DFT-HSE06 gives tetragonal Al4MoNb3 (I4mm) a V/N of 16.7 Å3/atom.
DFT-r2SCAN predicts that orthorhombic ZrHfFr8Te8 (Amm2) has a V/N of 54.1 Å3/atom.
DFT-PBEsol gives Ca2ZnCdP2 (P2/m) a V/N of 22.1 Å3/atom.
PET-OMAD-S (machine-learned potential) gives orthorhombic VNbTaGe2 (Pmc21) a V/N of 15.5 Å3/atom.
SevenNet-l3i5 (machine-learned potential) predicts that monoclinic BiGaCdTe (Cm) has a V/N of 35.0 Å3/atom.
DFT-r2SCAN gives tetragonal AlAgMg6 (I4/mmm) a V/N of 20.6 Å3/atom.
r2SCAN+D3(BJ) gives monoclinic Sn2TaSe6 (C2/m) a V/N of 25.9 Å3/atom.
DFT-r2SCAN predicts that Li3Hg2In3Se8 (P-4) has a V/N of 27.1 Å3/atom.
DFT-r2SCAN gives orthorhombic ordered CdSe0.5Te0.5 (Pmn21) a V/N of 31.9 Å3/atom.
DFT-r2SCAN predicts that monoclinic Al3BNAs2P (Cm) has a V/N of 16.6 Å3/atom.
DFT-r2SCAN predicts that monoclinic Ir3HfGe4 (Pm) has a V/N of 16.6 Å3/atom.
PET-OMat-S (machine-learned potential) predicts that tetragonal Ni2PdPtFe2 (P4/mmm) has a V/N of 12.8 Å3/atom.
DFT-PBEsol gives orthorhombic CoIrZr2 (Cmcm) a V/N of 17.0 Å3/atom.
DFT-r2SCAN predicts that orthorhombic Ag3Y3Cd5Mg (Imm2) has a V/N of 21.6 Å3/atom.
DFT-r2SCAN predicts that monoclinic In2O3 (C2/m) has a V/N of 13.3 Å3/atom. Experiment gives In2O3 (R-3c) a volume of 12.61 Å³/atom (diffraction).
DFT-r2SCAN predicts that tetragonal RhFe4Ti5 (P4/mmm) (remark: doubtful) has a V/N of 13.6 Å3/atom.